DFT results

- Cu2HgGeS2Te2 (space group Fmm2), +1.6% biaxial strain in the (010) plane: r2SCAN+SOC atomic volume 24.6 Å³ per atom
- tetragonal BaO₃Pb (space group I4/mcm, #140), +2% equibiaxial strain in (100): r2SCAN+rVV10 atomic volume 15.9 Å³ per atom [measured: unstrained BaO3Pb (C2/m): volume = 15.47 Å³/atom (diffraction)]
- CdIr₂Sn₂ intermetallic (space group P3̄m1, #164), +2% equibiaxial strain in (0001): PBEsol atomic volume 19.5 Å³ per atom
- Bi₂Br₄ClI (space group Cm, #8): r2SCAN+D3(BJ) atomic volume 36.6 Å³ per atom
- Be₃MgSeTe₃ (space group R3m, #160), -2.4% [0001] uniaxial strain: r2SCAN atomic volume 23.4 Å³ per atom
- PbAl2S4 (space group I422): revTPSS atomic volume 22.8 Å³ per atom
- CrPb₄ intermetallic (space group Im3̄m, #229): PBEsol (remark: not the ground state) atomic volume 28.4 Å³ per atom
- As₂Ga₃N (space group P3m1, #156), -1.2% equibiaxial strain in (101̄0): MACE-MPA-0 (machine-learned potential) atomic volume 19.4 Å³ per atom